Computed values

Measurements on Sn (Fd-3m) find a volume of 34.19 Å³/atom (diffraction). Within optB86b-vdW, alpha-Sn is found to have a V/N of 35.9 Å3/atom.
Al3PAs2 in Cmc21 (-1.5% uniaxial strain along [010]) was studied in rSCAN, where its orientationally averaged effective hole mass (harmonic average) equals 0.365 m0, its energy relative to the unstrained structure equals 1.954 meV/atom and its uniaxial tensile stress (negative in compression) equals -1.879 GPa.
Within SevenNet-0 (machine-learned potential), InGaSeTe in Fmmm (uniaxial strain ε = +1.2% along [100]) is found to have an energy relative to the unstrained structure of 0.623 meV/atom and a uniaxial tensile stress (negative in compression) of 0.566 GPa.
Within GFN1-xTB (tight binding), Ti$_2$VC$_3$ in Immm (+1% biaxial strain in (100), no Poisson relaxation) is found to have an energy relative to the unstrained structure of 3.519 meV/atom and a mean in-plane stress σ$_∥$ (positive = tensile) of 5.753 GPa.
Within HSE06@PBE, CdHgBr2I2 in P-4m2 is found to have a calculated minimum direct band gap of 2.128 eV.
In experiments on HfB2 (P6/mmm), the volume is 9.90 Å³/atom (diffraction). Within PET-MAD-S 1.6 (machine-learned potential), AlB2-type HfB$_2$ in P6/mmm is found to have a V/N of 9.8 Å3/atom.
Within PET-OMat-S (machine-learned potential), Li$_4$WO$_4$ in I4/m (uniaxial strain ε = -0.5% along [100]) is found to have a V/N of 10.7 Å3/atom.
Within BLYP, In$_2$GaP$_2$As in P3m1 is found to have an elastic constant C$_{44}$ of 27.07 GPa, a ν$_H$ of 0.237, a theoretical Vickers hardness (H$_v$, empirical model) of 4.570 GPa, a v$_L$ (polycrystal) of 4.461 km/s, a S-wave velocity of the polycrystalline material of 2.620 km/s and a Debye temperature Θ$_D$ from the average sound velocity of 286.9 K.
Experimentally, Rb2WO4 (C2/m) has a volume of 20.38 Å³/atom (diffraction). Rb$_2$WO$_4$ in C2/m was studied in PET-MAD-S 1.6+D3(BJ) (machine-learned potential), where its V/N equals 19.9 Å3/atom.
Ba$_3$CaMg$_2$B$_3$O$_9$F$_3$ in R3 was studied in DFT-PBE, where its volumetric mass density equals 4.007 g/cm³, its average distance from each atom to its closest neighbor equals 1.774 Å, its unit-cell edge length a equals 9.129 Å, its lattice constant c equals 12.65 Å and its ⟨d⟩ from the Ca site to its 3 NNs equals 2.229 Å.
NaNbN$_2$ in R$\bar{3}$m (uniaxial strain ε = -1% along [1$\bar{1}$00]) was studied in DFT (r2SCAN), where its V/N equals 11.8 Å3/atom.
Cd$_{10}$SSe$_9$ in Cm was studied in DFT-PBEsol, where its shortest S–neighbor distance in the first coordination shell equals 2.532 Å and its longest center-to-vertex distance in the S coordination polyhedron equals 2.561 Å.
Within DFT-PBEsol, hexagonal TiB$_2$ is found to have a ρλ figure of merit for c-axis transport of 27.72 10⁻¹⁶ Ω m².
Within DFT-PBEsol, MoNbTi$_2$O$_8$ in C2/m (-2% biaxial strain parallel to (010)) is found to have a magnetization M of 0.18 μB per atom.
When unstrained Cs2O (R-3m) is measured, the density is 4.65 g/cm³. When unstrained Cs2O (anti-CdCl2 type, R-3m) is measured, a = 4.256, c = 18.99 Å (single crystal, single-crystal X-ray diffraction). Within DFT-PBEsol, anti-CdCl2-type Cs$_2$O (+2% biaxial strain parallel to (0001)) is found to have a unit-cell edge length a of 4.207 Å, a volumetric mass density of 4.508 g/cm³, an average distance from each atom to its closest neighbor of 2.843 Å, a shortest O–neighbor distance in the first coordination shell of 2.843 Å and a longest center-to-vertex distance in the O coordination polyhedron of 2.843 Å.
As measured, RbCl (Fm-3m) has a band gap of 8.5 eV. Within GW (G₀W₀@LDA), rock-salt RbCl in Fm$\bar{3}$m is found to have a calculated minimum direct band gap of 7.671 eV.
Within DFT (r2SCAN), Ga$_4$Cl$_7$ in R$\bar{3}$m is found to have a heat of formation of -1.06 eV/atom.
TiWO$_5$ in Pmn2$_1$ (+1.6% biaxial strain in (001), no Poisson relaxation) was studied in DFT-PBE, where its calculated minimum direct band gap equals 2.155 eV.
As measured, TiO2 (phase not stated) has a formation enthalpy of -912 kJ/mol (298 K). TiO2 in P6222 was studied in DFT (r2SCAN) (remark: doubtful: it includes the strain energy of another functional's geometry), where its heat of formation equals -3.19 eV/atom.
Within TPSS, LiLaZn4Ge4 in P4mm (-3% uniaxial strain along [110]) is found to have a density of electronic states g(E) within roughly 0.2 eV on either side of the Fermi level of 0.180 states/eV per atom.
Na$_2$SrSnO$_4$ in P$\bar{6}$m2 (uniaxial strain ε = +0.8% along [0001]) was studied in GW (G₀W₀@PBE), where its calculated energy gap equals 1.89 eV.
Within LAK, WMo in Cmmm is found to have a V/N of 16.4 Å3/atom.
Within DFT-PBE, Cr$_6$PAs$_5$ in R32 is found to have a density of electronic states g(E) within roughly 0.4 eV on either side of the Fermi level of 0.669 states/eV per atom, a spin polarisation near the Fermi level of 21.03 % and a highest spin moment of any atom of 2.225 μB.
A sheet of SnSSe was studied in hybrid DFT (HSE06), where its calculated energy gap equals 1.70 eV.
Within DFT (LDA), CdInS2Cl in P2/m is found to have a volumetric mass density of 4.807 g/cm³, an average distance from each atom to its closest neighbor of 2.533 Å, a unit-cell edge length a of 4.046 Å, a b lattice parameter of 3.665 Å, a lattice constant c of 7.764 Å and an angle between the a and c axes of the conventional cell of 101.3 deg.
Experimentally, Au (Fm-3m) has a shear modulus of 28.5 GPa (polycrystal, hard-drawn), a Young's modulus of 80 GPa, a C11 of 192.44 GPa (single crystal, 296.5 K) and a C12 of 157 GPa (single crystal, 298 K, adiabatic). Within DFT-PBEsol, Au in Fm-3m is found to have a density of electronic states g(E) within roughly 0.2 eV on either side of the Fermi level of 0.284 states/eV per atom, a Fermi velocity averaged over the Fermi surface of 13.37 10⁵ m/s, a G$_H$ of 23.63 GPa, a VRH Young's modulus of 67.82 GPa, an elastic constant C$_{11}$ of 192.3 GPa and an elastic constant C$_{12}$ of 166.0 GPa.
An atomically thin sheet of GeSb$_2$S$_2$Te$_2$ (+0.8% in-plane biaxial strain) was studied in DFT (LDA), where its orientationally averaged effective hole mass (harmonic average) equals 1.496 m0.
Within DFT-PBEsol, B1 NbC (+2.4% biaxial strain parallel to (001)) is found to have a density of electronic states g(E) within roughly 0.2 eV on either side of the Fermi level of 0.380 states/eV per atom, a Fermi velocity averaged over the Fermi surface of 7.888 10⁵ m/s, an energy relative to the unstrained structure of 28.65 meV/atom and a mean in-plane stress σ$_∥$ (positive = tensile) of 16.72 GPa.
Within rigid-ion Morse (force field), Ba3ZrTi2O9 in Pmm2 (+1.2% biaxial strain in the (001) plane) (remark: doubtful) is found to have an energy relative to the unstrained structure of 3.643 meV/atom and a mean in-plane stress σ$_∥$ (positive = tensile) of 3.507 GPa.
Cd$_2$Hg$_2$S$_2$TeSe in Pm (uniaxial strain ε = +1.6% along [001]) was studied in DFT-PBE, where its unit-cell edge length a equals 7.604 Å, its b lattice parameter equals 4.350 Å, its lattice constant c equals 7.734 Å, its volumetric mass density equals 6.208 g/cm³, its average distance from each atom to its closest neighbor equals 2.643 Å and its shortest Se–neighbor distance in the first coordination shell equals 2.689 Å.
Within PET-OMAD-S (machine-learned potential), GaAlAsSb in P3m1 (+2% biaxial strain in the (0001) plane, other dimensions held) is found to have a softest optical mode frequency at q = 0 (negative if unstable) of 55.58 cm^-1.
Within DFT (LDA), AlB$_3$N$_2$P$_2$ in Pmm2 is found to have a calculated energy gap of 0.48 eV.